First-principles data

Crystal & Space group & Case & Method & Remark & Result & observed \\
\hline
MgCd$_{2}$O$_{3}$ & Cmc2$_{1}$, no. 36 & (100) surface plane & r2SCAN & - & surface energy σ 1.03 J/m^2 & - \\
BiTeBr & P3m1 & - & r2SCAN+D4 & - & heat of formation -0.56 eV atom⁻¹ & formation enthalpy -127.2 kJ/mol (298 K, from decomposition vapour pressure data) \\
Ca3BN3 & P4/mmm & - & r2SCAN & - & calculated minimum direct band gap 0.89 eV & - \\
TbPtIn & P$\bar{6}$2m, no. 189 & (11$\bar{2}$1) surface plane & r2SCAN & - & surface energy σ 1.17 J/m^2 & - \\
Ba$_{3}$Sc$_{4}$O$_{9}$ & R$\bar{3}$m, no. 166 & - & PBE0 & without LO-TO splitting & highest-frequency Γ mode without LO–TO splitting 736 cm^-1 & - \\
Mg$_{2}$InN & P6$_{3}$/mmc, no. 194 & - & r2SCAN & - & phonon MFP at 50% of cumulative κ$_{L}$ at room temperature from the Boltzmann transport equation with r2SCAN 11.4 nm; Γ$_{4ph}$/Γ$_{total}$ of heat-carrying phonons at room temperature (r2SCAN, BTE) 12.2 %; r2SCAN isotope effect P = (κ$_{pure}$ − κ$_{nat}$)/κ$_{nat}$ on the lattice thermal conductivity at room temperature 5.31 % & - \\
Hf$_{2}$InN & P6$_{3}$/mmc, no. 194 & temperature: 300, grain: 20, mass of: N, mass: 56.0 & Boltzmann equation in r2SCAN, with N's mass set to 56 & - & average phonon linewidth-to-frequency ratio at room temperature from the r2SCAN Boltzmann transport equation with the mass of one element modified 0.51 %; coherence fraction κ$_{C}$/(κ$_{P}$ + κ$_{C}$) at room temperature from r2SCAN BTE calculations with one element's mass modified 0.85 %; Γ$_{4ph}$/Γ$_{total}$ of heat-carrying phonons at room temperature (r2SCAN, BTE, mass of one element changed) 8.9 %; mean free path above which phonons carry half of the heat at room temperature (Boltzmann transport equation, r²SCAN, altered mass for one element) 29.5 nm & - \\
lanthanum cobalt manganese oxide (La$_{2}$CoMnO$_{6}$) & C2/m, no. 12 & - & r2SCAN & - & maximum local magnetic moment 2.66 μB; spontaneous magnetization 0.60 T; energy of the lowest non-ferromagnetic order relative to the ferromagnetic state 9 meV per magnetic atom & La2CoMnO6 (P21/c): saturation moment per atom 0.568 μB (powder, 5 K, vibrating-sample magnetometry at 5 T) \\